First-principles data

Compound & Space group & System & Method & Remark & Volume [Å³/atom] & measured \\
\hline
Ti₅C₂N₃ & #139 & - & DFT (PBE) & - & 9.8 & - \\
InGa₂AlSb₄ & #160 & - & DFT (r2SCAN) & - & 30.6 & - \\
Ge₇Si₅ & #156 & +1.5% biaxial strain parallel to (101̄0) & GFN1-xTB (tight binding) & - & 23.8 & - \\
TiYO3 & P3m1 & at 20 GPa & PET-OMat-S (machine-learned potential) & - & 10.8 & TiYO3 (Pnma) at ambient pressure: volume 11.55 Å³/atom (293 K, diffraction) \\
Zn4Sn2SiGeN8 & P1 & -3% biaxial strain in the (001) plane & DFT (PBE) & - & 12.0 & - \\
TiNbSi₄ & #22 & - & DFT (PBE) & - & 14.5 & - \\
TiPtSi & #62 & - & DFT (PBEsol) & - & 14.5 & - \\
Cu2CdPbO4 & P4mm & - & rev-vdW-DF2 & - & 14.6 & - \\
TaCo₂P & #141 & - & DFT (PBE) & - & 12.3 & - \\
Ba₂HfTiO₆ & #225 & - & SevenNet-l3i5+D3(BJ) (machine-learned potential) & - & 13.7 & - \\
Ca2NbSnO6 & I4/m & at 5 GPa & PET-MAD-S 1.6 (machine-learned potential) & - & 12.2 & - \\
SiGe & #51 & +2.4% biaxial strain parallel to (100) & WC & - & 22.5 & - \\
Ge13Si & R3m & -1.5% biaxial strain in the (10-10) plane & DFT (r2SCAN) & - & 22.1 & - \\
Zr₂InN MAX phase & - & - & MACE-MPA-0 (machine-learned potential) & - & 17.5 & - \\
Si & #206 & - & modified Tersoff (force field) & - & 18.1 & volume 18.26 Å³/atom (diffraction) \\
Sc₂CO & #187 & - & AM05 & - & 13.8 & - \\
Nb₂WMo₂ & #12 & [010] axis strained uniaxially by -1.2% & DFT (PBEsol) & - & 16.1 & - \\
bcc Cr & - & - & PW91 & doubtful & 11.5 & volume 11.99 Å³/atom (diffraction) \\
zinc-blende GaN & - & - & GFN1-xTB (tight binding) & - & 12.9 & GaN (P63mc): volume 11.52 Å³/atom (diffraction) \\
Cd₃Zn₃P₄ & #111 & - & PET-OMat-S (machine-learned potential) & - & 21.6 & - \\
GaAl₃N₄ & #8 & -1.2% biaxial strain parallel to (001) & DFT (PBEsol) & - & 10.5 & - \\
rock-salt HfC & Fm-3m & - & DFT (PBE) & - & 12.5 & - \\
HfTi4Se10 & P-3m1 & - & PBE+D3(BJ) & - & 21.2 & - \\
Sb₂TlP₃ & #187 & - & WC & - & 28.1 & - \\